Calculations on a two-dimensional crystal of SnS2 (in-plane εxx = εyy = +1%) with HSE06@PBE yield a computed direct gap Eg,dir of 2.691 eV. Calculations on LiLaTi2O6 (space group R3) with r2SCAN yield a formation enthalpy of -3.36 eV atom⁻¹. With HSE06, we obtain for CaLa2O4 (space group Fd-3m) a formation enthalpy of -3.30 eV atom⁻¹. Calculations on rhombohedral KNbO3 (space group R3m) with r2SCAN+D3(BJ)-ATM yield a formation enthalpy of -2.81 eV atom⁻¹. In experiments on KNbO3 (orthorhombic perovskite, Amm2), the formation enthalpy is -1336 kJ/mol (powder, 298 K, oxide melt solution calorimetry with thermochemical cycle). Calculations on inverse Heusler Mn2CoSi (space group F-43m) with PBEsol yield a magnetization M of 0.75 μB/atom. Calculations on Ag2CeN2 (space group P-3m1) (biaxially strained by -2.4% in the (0001) plane) with r2SCAN yield a mean atomic volume of 14.9 Å³ per atom. Calculations on HfAuGa (space group P-62m) with r2SCAN yield a mean atomic volume of 18.1 Å³ per atom. With r2SCAN+D3(BJ)-ATM, we obtain for C10H8As3O6Ta (space group C2) an electron effective mass m* of 1.13 m_e. Calculations on Nb3Ir (space group Pm-3n) (-1% uniaxial strain along [111]) with PBEsol yield a DOS within ~0.2 eV of EF of 0.677 states/eV per atom, an energy difference ΔE with respect to the unstrained lattice of 1.239 meV atom⁻¹ and a uniaxial stress (+ tensile, − compressive) of -2.310 GPa. Calculations on Co3Sb (space group Pm-3m) with MS-PBEl yield a formation enthalpy of 0.05 eV atom⁻¹. With HSE06+D3, we obtain for CO2-I a computed direct gap Eg,dir of 8.560 eV. With r2SCAN, we obtain for BaLa2O4 (space group Cmcm) (+1.5% uniaxial strain along [100]) (remark: doubtful) a hole conductivity effective mass (directional harmonic mean) of 1.758 m_e. Calculations on C5H12Cl2N4OZn (space group P-1) (at 3 GPa) with mTASK yield an electron effective mass m* of 3.78 m_e. With PBEsol, we obtain for SrC4O4 (space group I4_1/amd) (remark: doubtful) a hole conductivity effective mass (directional harmonic mean) of 2.928 m_e. With r2SCAN, we obtain for InAl2B2Sb4P (space group Imm2) a mean atomic volume of 23.8 Å³ per atom. With HSE12s, we obtain for Ba6SiGeO2 (space group I-42m) (ε = +3% along [110], all other strain components zero) a computed direct gap Eg,dir of 0.241 eV. Calculations on VMo3Au2 (space group P1) with PET-MAD-S 1.6 (machine-learned potential) yield a formation enthalpy of 0.10 eV atom⁻¹. With GFN1-xTB (tight binding), we obtain for ordered Ge0.5Si3.5C (space group R3m) (biaxially strained by -1% in the (11-20) plane) a DOS within ~0.2 eV of EF of 0.073 states/eV per atom. With HSE12s, we obtain for A15 Mo3Pt (space group Pm-3n) (at 10 GPa) (remark: doubtful: the cells may be in different spin or electronic states, so their differences needn't come from the stated change) a DOS within ~0.2 eV of EF of 0.647 states/eV per atom. With PET-MAD-S 1.6 (machine-learned potential), we obtain for AsSeF (space group P6_3mc) (remark: without LO-TO splitting) a top zone-centre optical mode of 315 cm^-1. With evGW@r2SCAN, we obtain for Pb4Cd2TeSSe4 (space group C2) a computed direct gap Eg,dir of 1.041 eV. Calculations on CrPtF6 (space group P-1) (spins alternating (010) planes) with r2SCAN yield a maximum local spin moment of 2.739 μ_B. Calculations on GaBP2 (space group P-4m2) with M05-2X yield a computed electronic band gap of 3.65 eV. With r2SCAN+D4, we obtain for C10H8N6 (space group P21/c) (+1.12% shear strain between [100] and [010]) an energy difference ΔE with respect to the unstrained lattice of 0.028 meV atom⁻¹ and a stress in shear of 0.081 GPa. With HSE06, we obtain for Sr2LuNbO6 (space group C2/m) (lattice fixed to that of Sr2LaNbO6) a computed direct gap Eg,dir of 4.707 eV. Calculations on OsTlBr6 (space group R-3m) (lattice fixed to that of OsTlCl6) with HSE06 yield a magnetization M of 0.00 μB/atom. Calculations on Sr2Cu3O5 (space group Immm) (biaxially strained by -1.5% in the (001) plane) with r2SCAN yield a DOS within ~0.2 eV of EF of 0.360 states/eV per atom and a mean in-plane stress (negative in compression) of -3.451 GPa. Calculations on Mg3Ni2PdGa3 (space group P-6) (-1% uniaxial strain along [11-20]) with r2SCAN yield a mean atomic volume of 14.9 Å³ per atom. With PET-MAD-S 1.6 (machine-learned potential), we obtain for Nb3Ru3Ga2 (space group R3m) (remark: without LO-TO splitting) a top zone-centre optical mode of 237 cm^-1. Calculations on In5BP6 (space group C2/m) (at 20 GPa) with PET-OMAD-S (machine-learned potential) yield a mean atomic volume of 15.8 Å³ per atom. Calculations on ordered Mg0.5Zn0.5O (space group C2/m) (biaxially strained by +3% in the (001) plane) with rigid-ion Morse (force field) yield an energy difference ΔE with respect to the unstrained lattice of 17.49 meV atom⁻¹ and a mean in-plane stress (negative in compression) of 9.537 GPa. With PET-OMat-S (machine-learned potential), we obtain for FeZn2Al6 (space group P-62m) (+0.5% biaxial strain in the (0001) plane) an energy difference ΔE with respect to the unstrained lattice of 0.373 meV atom⁻¹ and a mean in-plane stress (negative in compression) of 0.789 GPa.